LDA predicts that ordered Ge₀.₅Si₀.₅C (space group P6̄m2, no. 187) (ordering with P6̄m2 symmetry, 0% of pairs unlike) has a calculated E_gap of 1.4 eV.
Measurements on CrBr3 (R-3) find an ordered moment of 2.74 μB (rhombohedral layered, for Cr, 6 K, neutron powder diffraction). WC gives chromium(III) bromide (space group R3̄, no. 148) a largest single-site spin moment (m_max) of 3.089 μB.
PBE gives half-Heusler DyPtBi ((001) plane strained biaxially by -1%) (remark: doubtful: the cells may be in different spin or electronic states, so their differences needn't come from the stated change) a density of states within about 0.2 eV of the Fermi energy of 2.094 states/eV per atom, a Fermi velocity averaged over the Fermi surface of 0.765 10⁵ m/s, a spin polarisation in the vicinity of the Fermi level of -89.02 %, a largest single-site spin moment (m_max) of 4.721 μB, an energy relative to the unstrained structure of -31.54 meV per atom and an average in-plane normal stress (+ tensile, − compressive) of -1.317 GPa.
r2SCAN predicts that NiAs-type PtSb (space group P6₃/mmc, no. 194) has a density of states within about 0.2 eV of the Fermi energy of 0.449 states/eV per atom and a Fermi velocity averaged over the Fermi surface of 8.003 10⁵ m/s.
PBEsol predicts that BaFe₂HfO₆ (space group P4/mmm, no. 123) has a volume of 10 A^3/atom.
As measured, unstrained Cs3AlF6 (Fm-3m) has a volume of 20.26 Å³/atom (diffraction). r2SCAN predicts that cubic tricesium hexafluoroaluminate (space group Fm3̄m, no. 225) (+0.5% strain applied along the [110] axis) has a volume of 20 A^3/atom.
MACE-MPA-0 (machine-learned potential) gives NaLaHf2O6 (space group I-42m) (remark: without LO-TO splitting) a highest phonon wavenumber at q = 0 (without LO–TO splitting) of 781 cm-1.
PBE gives PbZrO3 (space group P4mm) (+3.6% biaxial strain in the (100) plane, other dimensions held) an energy relative to the unstrained structure of 25.75 meV per atom and an average in-plane normal stress (+ tensile, − compressive) of 6.566 GPa.
PBE gives ordered MgS₀.₅Te₀.₅ (space group P3m1, no. 156) ((112̄0) plane strained biaxially by -1.2%) a lowest Γ-point phonon frequency excluding acoustic modes (imaginary reported as negative) of 61.99 cm-1.
PBEsol gives Cs₂ZrF₄Br₂ (space group P4/mmm, no. 123) (+1% strain applied along the [001] axis) an energy relative to the unstrained structure of 0.186 meV per atom and an applied uniaxial stress (σ > 0 for tension) of 0.168 GPa.
PBEsol predicts that ordered Hf₀.₂Zr₀.₈O₂ (space group I4/m, no. 87) ((001) plane strained biaxially by -1.5%) has a volume of 11 A^3/atom.
TPSS gives TiN (space group Fm-3m) (on the lattice of ZrN) a density of states within about 0.2 eV of the Fermi energy of 0.565 states/eV per atom and a Fermi velocity averaged over the Fermi surface of 5.676 10⁵ m/s.
PBE gives FeCo₃ (space group Pmm2, no. 25) ((010) plane strained biaxially by -3%) a first-shell Fe bond distance (max.) of 2.528 angstrom and an out-of-plane strain ε_⊥ for the (010) orientation of 1.857 %.
PBE predicts that Si₄CGe₃ (space group Amm2, no. 38) has a density of states within about 0.2 eV of the Fermi energy of 0.118 states/eV per atom.
Measurements on unstrained Mn0.50Zn0.50 (alloy, β1, CsCl type, Pm-3m) find an ordered moment of 3.4 μB (for Mn, canted, total Mn moment, neutron diffraction). PW91 predicts that MnZn (space group Pm3̄m, no. 221) (fixed AgZn cell) has a density of states within about 0.2 eV of the Fermi energy of 0.804 states/eV per atom, a Fermi velocity averaged over the Fermi surface of 3.698 10⁵ m/s, a spin polarisation in the vicinity of the Fermi level of -52.11 % and a largest single-site spin moment (m_max) of 3.489 μB.
Experiment gives SiO2 (amorphous) an electron mass of 0.5 m_e (film, tunnelling effective mass, thermally grown thin oxide, Fowler-Nordheim tunnelling). PBE predicts that orthorhombic tridymite (silicon dioxide) (space group C222₁, no. 20) has a CBM effective mass of 0.55 m₀.